Au₄ZnCdO₈ in F4̄3m by SevenNet-l3i5 (machine-learned potential) → formation enthalpy -0.1 eV per atom
Pt5S3Se6Te in P3m1, +0.75% biaxial strain in the (0001) plane by r²SCAN+D3(BJ) → calculated E_g 0.0 eV
C₈H₂₀AsLiO₄ in C2/c, at 12 gigapascals by SevenNet-l3i5+D3(BJ) (machine-learned potential) (remark: without LO-TO splitting) → top zone-centre optical mode 3255 1/cm
MgSc₂HfO in P4/mmm by mBEEF → volume 18 Å^3/atom
bcc Fe in Im-3m, +1% biaxial strain in the (110) plane by LDA → element-resolved orbital moment for the most magnetic element 0.056 Bohr magnetons, E_strained − E_unstrained 2.945 meV atom⁻¹, average in-plane stress (tensile positive) 4.510 GPa
CdPbF₆ in R3̄, at 6 gigapascals by evGW0@r²SCAN → calculated min. direct gap 5.840 eV
K₂Au₂HfTe₄ in C222 by PET-MAD-S 1.6 (machine-learned potential) → formation enthalpy -0.8 eV per atom
Mg₂Sc₆O in Fm3̄m by MACE-MPA-0 (machine-learned potential) (remark: without LO-TO splitting) → top zone-centre optical mode 331 1/cm
Sn₂Cd₃STe₄ in C2/m by SevenNet-l3i5 (machine-learned potential) → formation enthalpy -0.3 eV per atom
BaSn in P6₃/mmc by optPBE-vdW → calculated E_g 0.0 eV
PdIn in P6/mmm by PBEsol → formation enthalpy -0.5 eV per atom; vs measured: PdIn (Pm-3m): formation enthalpy -122.8 kJ/mol (powder, 320 K, liquid-tin solution calorimetry)
Sr2Nb2O7 in C2/m by SevenNet-0 (machine-learned potential) → volume 18 Å^3/atom; vs measured: Sr2Nb2O7 (Cmc21): volume 13.58 Å³/atom (diffraction)